Calculated properties

- Ba4Po3S (space group Pm-3m): PET-MAD-S 1.6 (machine-learned potential) bulk modulus K 31 GPa
- Mg7Se2Te5 (space group R3m): PBEsol0+SOC atomic volume 30.8 Å³/atom
- silicon monophosphide (space group R3m), on the lattice of GeP: rVV10 (remark: without LO-TO splitting) maximum zone-center phonon frequency (no LO-TO splitting) 491 cm-1 [observed: unstrained SiP (Cmc21): highest zone-centre phonon 554 cm⁻¹ (polarised Raman)]
- RbAlSbH (space group R3m): PET-MAD-S 1.6 (machine-learned potential) ΔEf -0.45 eV per atom
- ordered Sr0.5Ca0.5S0.5Se0.5 (space group R3m): HSE06 computed band gap 3.15 eV
- Nb3TiC4 (space group Cmmm): PBEsol elastic Debye temperature θD 812.2 K
- SrAlGa4 (space group P6/mmm): HSE06 ΔEf -0.27 eV per atom
- Pd2Cu2InSn (space group I4mm), +0.8% biaxial strain in the (110) plane: PET-OMAD-S (machine-learned potential) atomic volume 16.4 Å³/atom
- Al3P2As (space group P-4m2): r2SCAN lowest zone-center optical phonon frequency (negative if imaginary) 77.29 cm-1, mean κ_lat (T = 300 K) 49.14 W/(m K), κL (⊥ c, 300 K) 57.76 W/(m K), lattice thermal conductivity in the c direction at 300 K 31.89 W/(m K), orientation-averaged phonon thermal conductivity at 300 K for isotopically pure material 49.14 W/(m K)
- famatinite Cu3SbS4: PBEsol near-Fermi-level density of states (DOS, window half-width ≈ 0.2 eV) 0.267 states/eV per atom
- L1₂-ordered Pt3Ag: EAM (force field) lowest zone-center optical phonon frequency (negative if imaginary) 103.6 cm-1
- alpha-titanium: PBEsol+DMFT long-time d-shell moment in the paramagnet (maximum over sites) 0.161 μB, largest instantaneous d-electron local moment 1.679 μB, quasiparticle mass enhancement 1.212
- PbCdSn2Se4 (space group C2/m), +3% biaxial strain in the (010) plane, other dimensions held: HSE06 lowest zone-center optical phonon frequency (negative if imaginary) -54.93 cm-1
- ordered Mg0.2Cd0.8S0.4Te0.6 (space group R3m): MACE-MPA-0 (machine-learned potential) modulus of rigidity (Hill average) 13.74 GPa, polycrystalline Young's modulus (Hill) 36.92 GPa, elastic stiffness coefficient c11 61.09 GPa, elastic stiffness coefficient c12 28.94 GPa, elastic stiffness coefficient c13 25.72 GPa, elastic stiffness coefficient c33 70.85 GPa
- La2MgZnN (space group P4/mmm): PBEsol elastic Debye temperature θD 321.7 K
- B7NSb6 (space group R3): LDA atomic volume 15.3 Å³/atom
- ordered Cs0.5Rb0.5VN2 (space group F-43m): HSE06 a-axis length 8.236 Å, ρ_calc 4.473 g cm⁻³, mean nearest-neighbour distance 2.191 Å, shortest Cs nearest-neighbour distance 3.415 Å, maximum distance from Cs to its first-shell neighbors 3.566 Å
- ordered ZnS0.6Se0.2Te0.2 (space group R3m): PBEsol (remark: without LO-TO splitting) maximum zone-center phonon frequency (no LO-TO splitting) 332 cm-1
- HfNb2CN2 (space group Immm), on the lattice of HfZr2CN2: r2SCAN mean nearest-neighbour distance 2.242 Å, ⟨dNN⟩ (Nb site, 6-fold coordination) 2.312 Å
- ordered Cs0.25Rb0.5Li0.25F (space group Imm2): HSE06 computed band gap 6.99 eV
- Ga2PN (space group P4/mmm), -1.2% biaxial strain in the (001) plane: HSE06 (remark: without LO-TO splitting) maximum zone-center phonon frequency (no LO-TO splitting) 369 cm-1
- CsBeBrCl2 (space group Cc): PBEsol (remark: without LO-TO splitting) maximum zone-center phonon frequency (no LO-TO splitting) 599 cm-1
- ordered In0.5Al1.5BSb3 (space group P3m1): PBEsol modulus of rigidity (Hill average) 27.01 GPa, polycrystalline Young's modulus (Hill) 70.04 GPa, elastic stiffness coefficient c11 86.72 GPa, elastic stiffness coefficient c12 42.25 GPa, elastic stiffness coefficient c13 31.11 GPa, elastic stiffness coefficient c33 141.0 GPa
- CaAu2Se2 (space group P-3m1), on the lattice of CaAg2Se2: vdW-DF-C09 (remark: without LO-TO splitting) maximum zone-center phonon frequency (no LO-TO splitting) 183 cm-1
- HfAgNiCu (space group Pmmm), on the lattice of HfRhNiCu: HSE06 magnetic moment per atom 0.27 μ_B/atom
- chalcopyrite cadmium tin diphosphide: HSE06 a-axis length 5.933 Å, unit-cell edge length c 11.59 Å, ρ_calc 4.772 g cm⁻³, mean nearest-neighbour distance 2.534 Å, mean nearest-neighbour (NN) distance of cadmium for a coordination number of 4 2.581 Å [observed: a = 5.9, c = 11.52 Å, density 4.86 g/cm³ (chalcopyrite, from lattice constants)]
- YSeF (space group P63mc): LDA atomic volume 19.6 Å³/atom [observed: YSeF (Pnma): volume 21.28 Å³/atom (diffraction)]
- YScV2O8 (space group I-4): mBJ (remark: doubtful) hole eff. mass (directional harmonic avg.) 2.304 m0
- Pb3Bi2Se6 (space group R-3m): rVV10 atomic volume 30.2 Å³/atom
- MgYGaGe2 (space group P3m1): HSE06 ΔEf -0.53 eV per atom
- Zr2Al (space group Amm2): r2SCAN near-Fermi-level density of states (DOS, window half-width ≈ 0.4 eV) 0.728 states/eV per atom
- Cu2MnSiSe4 (space group I-42m), on the lattice of Cu2CdSiSe4: PBEsol lowest zone-center optical phonon frequency (negative if imaginary) 56.50 cm-1